crystal  space group  case  lab value  theory  result
hexagonal CuCoS₂  No. 194  -  -  M06  calculated smallest valence-to-conduction band gap at the same k-point 2.980 eV
tetragonal silver indium ditelluride (AgInTe₂)  No. 122  +1% (100) biaxial strain  unstrained AgInTe2 (I-42d): smallest direct gap 1.12 eV (300 K, absorption)  HSE06  calculated smallest valence-to-conduction band gap at the same k-point 0.978 eV; total energy per atom referenced to zero strain 0.899 meV atom⁻¹; average of the two in-plane principal stresses (tension taken as positive) 0.414 GPa
tetragonal SnGe₄Se₃Te₂  No. 107  -  -  PBEsol  calculated smallest valence-to-conduction band gap at the same k-point 0.296 eV
rutile GeO2  P42/mnm  -0.5% uniaxial strain along [100]  unstrained GeO2 (rutile, P42/mnm): band gap 4.68 eV (10 K, optical absorption)  PBE0@PBE  calculated smallest valence-to-conduction band gap at the same k-point 4.196 eV